DFT results

compound	space group	system	functional	remark	result	experimental value
trigonal Nb2CN	P-3m1, No. 164	+2% biaxial strain in the (0001) plane, other dimensions held	LAK	-	density of states within about 0.2 eV of the Fermi level 0.473 states/eV per atom; energy relative to the unstrained cell 18.83 meV/atom; mean in-plane stress, positive in tension 13.34 GPa	-
orthorhombic VRuO4	Cmmm, No. 65	+2% biaxial strain in the (001) plane	r2SCAN	-	density of states within about 0.2 eV of the Fermi level 0.533 states/eV per atom	-
Ti3CoPd2Ge3	Amm2	-2% uniaxial strain along [001]	r2SCAN	-	density of states within about 0.2 eV of the Fermi level 0.703 states/eV per atom; energy relative to the unstrained cell 3.127 meV/atom; uniaxial stress, positive in tension -3.392 GPa	-
hexagonal WZrS2Te2	P-6m2, No. 187	+1.5% biaxial strain in the (0001) plane	r2SCAN	-	density of states within about 0.2 eV of the Fermi level 0.470 states/eV per atom	-
CrMn2GaN	P4/mmm	-	LDA	-	density of states within about 0.2 eV of the Fermi level 0.946 states/eV per atom; spin polarisation near the Fermi level 4.61 %; largest spin moment on one atom 1.017 μB	-
orthorhombic InSbS4	Cmmm, No. 65	-	PBE	doubtful	density of states within about 0.2 eV of the Fermi level 0.206 states/eV per atom	-
orthorhombic La2CdPb	Amm2, No. 38	-	RPBE	doubtful: the average over energy may be far from the value at the Fermi level itself, and can even change the other way	density of states within about 0.2 eV of the Fermi level 1.408 states/eV per atom	-
Ni	Fm-3m	-	r2SCAN	-	density of states within about 0.2 eV of the Fermi level 1.383 states/eV per atom; mean Fermi velocity 3.315 10⁵ m/s; spin polarisation near the Fermi level -79.68 %; largest spin moment on one atom 0.752 μB	ordered moment 0.62 μB (for Ni, neutron scattering)
monoclinic MnSSe	P2/m, No. 10	-	LDA	-	density of states within about 0.2 eV of the Fermi level 0.613 states/eV per atom; spin polarisation near the Fermi level -25.33 %; largest spin moment on one atom 2.545 μB	-
orthorhombic Pt3Zn3Sn2	Pmm2, No. 25	+1% uniaxial strain along [100]	PBEsol	-	density of states within about 0.2 eV of the Fermi level 0.289 states/eV per atom; energy relative to the unstrained cell 0.192 meV/atom; uniaxial stress, positive in tension 0.491 GPa	-
orthorhombic PdNiGeSi	Pmm2, No. 25	at 4.5 GPa	optB86b-vdW	-	density of states within about 0.2 eV of the Fermi level 0.301 states/eV per atom; mean Fermi velocity 6.251 10⁵ m/s	-
CuGaSe2	Pmn21	+2% biaxial strain in the (100) plane	r2SCAN	-	density of states within about 0.2 eV of the Fermi level 0.028 states/eV per atom	-
orthorhombic IrCoNiSi6	Imm2, No. 44	-	PBE	-	density of states within about 0.2 eV of the Fermi level 0.261 states/eV per atom	-
cubic FeIr3	Pm-3m, No. 221	-	PBE	not the ground state; doubtful	density of states within about 0.2 eV of the Fermi level 1.228 states/eV per atom; mean Fermi velocity 2.988 10⁵ m/s	-
cubic Fe3Si	Pm-3m, No. 221	-	vdW-DF-C09	-	density of states within about 0.2 eV of the Fermi level 0.869 states/eV per atom; mean Fermi velocity 2.192 10⁵ m/s; spin polarisation near the Fermi level -54.48 %; shear modulus (Hill average) 65.36 GPa; Young's modulus (Hill average) 179.3 GPa; elastic constant C11 269.2 GPa	Fe3Si (Fm-3m): shear modulus 88 GPa (experimental value quoted from Rausch and Kayser), Young's modulus 203.07 GPa
rhombohedral Cd2BiCl	R3m, No. 160	-	PW91	-	density of states within about 0.2 eV of the Fermi level 0.213 states/eV per atom; mean Fermi velocity 3.889 10⁵ m/s	-
tetragonal SrBaRhO4	I4mm, No. 107	-2.4% biaxial strain in the (001) plane	PBE	doubtful	density of states within about 0.2 eV of the Fermi level 0.462 states/eV per atom; spin polarisation near the Fermi level -27.77 %; largest spin moment on one atom 0.472 μB	-
cubic Au8S	F-43m, No. 216	at 4 GPa	vdW-DF2	-	density of states within about 0.2 eV of the Fermi level 0.128 states/eV per atom	-
orthorhombic ScTaH2	Pmmm, No. 47	-	PBEsol	-	density of states within about 0.2 eV of the Fermi level 0.380 states/eV per atom; mean Fermi velocity 3.506 10⁵ m/s	-
B20 MnSi	-	+1.2% uniaxial strain along [110]	PBEsol	-	density of states within about 0.2 eV of the Fermi level 0.673 states/eV per atom; spin polarisation near the Fermi level -40.24 %; largest spin moment on one atom 0.989 μB; energy relative to the unstrained cell 1.758 meV/atom; uniaxial stress, positive in tension 4.382 GPa	unstrained MnSi (cubic B20, P213): ordered moment 0.4 μB (for Mn, 0 K)
Na2BaNBr	P4/mmm	on the lattice of Na2BaNI	PBEsol	-	density of states within about 0.2 eV of the Fermi level 0.354 states/eV per atom; shear modulus (Hill average) 17.85 GPa; Young's modulus (Hill average) 42.76 GPa; elastic constant C11 40.10 GPa; elastic constant C12 11.17 GPa; elastic constant C13 10.82 GPa	-
TaNb2WC4	R3m	-	PBE	-	density of states within about 0.2 eV of the Fermi level 0.355 states/eV per atom	-
trigonal SnMoS2Se2	P3m1, No. 156	-0.8% biaxial strain in the (0001) plane	r²SCAN+rVV10	-	density of states within about 0.2 eV of the Fermi level 0.215 states/eV per atom	-
hcp Ta	-	-	PBE	-	density of states within about 0.2 eV of the Fermi level 1.275 states/eV per atom	-